As2Se3 (arsenic triselenide) in P2_1/c, free-standing 2D crystal, thickness 1 layer
functional: HSEsol
theoretical min. direct gap: 2.457 eV
experiment: bulk As2Se3 (phase not stated): smallest direct gap 2.2 eV (single crystal, optical absorption and photoconduction)

CsBaI3 in Pnma, (001) slab, d_slab = 10.1 Å
functional: HSE06@PBE
theoretical min. direct gap: 4.672 eV

In4AlP3Sb2 in R3m, (11-20) surface, 6.4 Å film
functional: r2SCAN meta-GGA
theoretical min. direct gap: 0.723 eV

InGaAlAs3 in P3m1, (11-20) slab, d_slab = 4.2 Å
functional: HSE06 hybrid DFT
theoretical min. direct gap: 2.510 eV

low cristobalite (silica)
functional: DFT (PBE)
theoretical min. direct gap: 5.622 eV
experiment: SiO2 (P42/mnm): optical gap 8.75 eV (single crystal, 290 K, optical absorption threshold)

beta-Si3N4 in P63/m
functional: HSE06@PBE
theoretical min. direct gap: 5.952 eV
experiment: Si3N4 (c (cubic), Fd-3m): band gap 4.8 eV

InGa2AlSb4 in R3m, (11-20) surface, 8.8 Å film
functional: r2SCAN meta-GGA
theoretical min. direct gap: 1.274 eV

In6SbAs2P3 in P31m, (10-10) slab, d_slab = 13.0 Å
functional: HSE06 hybrid DFT
theoretical min. direct gap: 1.454 eV

chalcopyrite magnesium silicon nitride, (110) slab, d_slab = 11.4 Å
functional: DFT (PBEsol)
theoretical min. direct gap: 2.862 eV
experiment: MgSiN2 (Pna21): smallest direct gap 6.35 eV (film, optical transmittance)

ordered GaSe0.5S0.5 in P3m1
functional: PBE+D3
theoretical min. direct gap: 1.104 eV

YScCl6 in R3, free-standing 2D crystal, thickness 1 layer
functional: GLLB-SC
theoretical min. direct gap: 7.159 eV

AlBN2 in R3m, (11-20) slab, d_slab = 4.3 Å
functional: HSE06@PBE
theoretical min. direct gap: 2.463 eV

MoSSe in P-3m1
functional: r2SCAN+D3(BJ)
theoretical min. direct gap: 1.047 eV

K2HgO2 in I4/mmm, (110) slab, d_slab = 8.3 Å
functional: DFT (PBE)
theoretical min. direct gap: 2.299 eV

LiI, (110) film, about 11 Å thick
functional: DFT (PBEsol)
theoretical min. direct gap: 3.576 eV

SnGeSi4 in P3m1
functional: r2SCAN meta-GGA
theoretical min. direct gap: 0.584 eV

ordered MgS0.5Se0.5 in P3m1, (11-20) slab, d_slab = 6.2 Å
functional: DFT (PBE)
theoretical min. direct gap: 2.856 eV

corundum-type gallium oxide
functional: r2SCAN meta-GGA
theoretical min. direct gap: 3.698 eV
experiment: smallest direct gap 5.32 eV (corundum)

InAl2NP2 in P3m1, (11-20) slab, d_slab = 7.5 Å
functional: HSEsol
theoretical min. direct gap: 1.858 eV

Na2LiGaAs2 in Cmce, (110) slab, d_slab = 13.9 Å
functional: HSE06@PBE
theoretical min. direct gap: 1.350 eV

BaPbSSe in R3m, (11-20) slab, d_slab = 6.8 Å
functional: HSE06@PBE
theoretical min. direct gap: 1.824 eV

NaBiS2 (sodium bismuth sulfide) in Fdd2, (100) slab, d_slab = 4.1 Å
functional: DFT (PBE)
theoretical min. direct gap: 2.348 eV
experiment: NaBiS2 (alloy, Fm-3m): band gap 1.4 eV (nanostructure, optical absorption)

marcasite-type OsP2 in Pnnm
functional: LAK
theoretical min. direct gap: 1.268 eV

zinc-blende tin carbide in F-43m, (110) slab, 5.3-Å-thick slab passivated with hydrogen
functional: HSE06+D3(BJ)
theoretical min. direct gap: 3.362 eV